Computed values

monoclinic Li2BiSbO6 (C2); HSE06 hybrid DFT; formation energy -1.43 eV/atom
orthorhombic Co4Pt3 (Cmmm); r2SCAN meta-GGA; formation energy -0.09 eV/atom
triclinic GdFeIn12Se21 (P1); r2SCAN+rVV10; formation energy -0.72 eV/atom
tetragonal HfIn14Sb15 (I-4); r2SCAN+rVV10; formation energy -0.16 eV/atom
monoclinic Sb2O5 (diantimony pentoxide) (C2/c); r2SCAN meta-GGA; formation energy -1.40 eV/atom; vs measured: formation enthalpy = -971.9 kJ/mol (298 K)
tetragonal Ti3ZnGa8 (P4/mmm); r2SCAN meta-GGA; formation energy -0.36 eV/atom
UPt6Pb (P4/mmm); r2SCAN meta-GGA; formation energy -0.48 eV/atom
cubic In4SiS8 (F-43m); r2SCAN meta-GGA; formation energy -0.61 eV/atom
orthorhombic BaY2O4 (barium yttrium oxide) (Pnma); HSE06 hybrid DFT; formation energy -3.41 eV/atom
orthorhombic BaO2 (barium peroxide) (Pnma); r2SCAN+rVV10; formation energy -2.14 eV/atom; vs measured: BaO2 (I4/mmm): formation enthalpy = -634.2 kJ/mol (298 K, Kubaschewski thermochemical tables)
monoclinic Rh5IrSe8 (P2); r2SCAN meta-GGA; formation energy -0.47 eV/atom
tetragonal LiMg4Pd2Pt4Tl (P4/nmm); r2SCAN meta-GGA; formation energy -0.70 eV/atom
N-phase sodium niobium oxide; r2SCAN meta-GGA; formation energy -2.76 eV/atom; vs measured: NaNbO3 (Pbcm): formation enthalpy = -1315.9 kJ/mol (298 K)
monoclinic LiMg2InF8 (P2/c); r2SCAN meta-GGA; formation energy -3.37 eV/atom
tetragonal BaAu2SnSe4 (P-421c); r2SCAN meta-GGA; formation energy -0.82 eV/atom
monoclinic SbPSeS2 (P21/c); r2SCAN+D4; formation energy -0.22 eV/atom
tetragonal CdNi2O4 (I41/amd); HSE06 hybrid DFT; formation energy -1.08 eV/atom
trigonal NbSeS (P-3m1); r2SCAN+rVV10; formation energy -1.12 eV/atom
monoclinic PS (P21/c); r2SCAN+rVV10; formation energy -0.18 eV/atom; vs measured: P4S4 (phase not stated): formation enthalpy = -170.5 kJ/mol (298 K)
PbLa3Sb4Se4S8 (P1); r2SCAN+rVV10; formation energy -1.11 eV/atom
orthorhombic Ti5N6 (Cmcm); r2SCAN meta-GGA; formation energy -1.74 eV/atom
trigonal CsBa6Ru5O18 (P-3m1); r2SCAN+rVV10; formation energy -2.11 eV/atom
LaAc2GaN3 (P21); r2SCAN meta-GGA; formation energy -1.24 eV/atom
monoclinic KNaBiCu4O8 (Pc); r2SCAN meta-GGA; formation energy -1.00 eV/atom